Computed values

With GFN1-xTB (tight binding), we obtain for InGaP2 (P3m1) (-4.5% biaxial strain in the (0001) plane, other dimensions held) (remark: without LO-TO splitting) an ω<sub>max</sub>(Γ) of 424 cm^-1. As measured, unstrained InGaP2 (alloy, F-43m) has a highest zone-centre phonon of 372 cm⁻¹ (infrared transmission).
With SevenNet-0 (machine-learned potential), we obtain for ScTaN<sub>2</sub>F<sub>2</sub> (P-4m2) (remark: without LO-TO splitting) an ω<sub>max</sub>(Γ) of 629 cm^-1.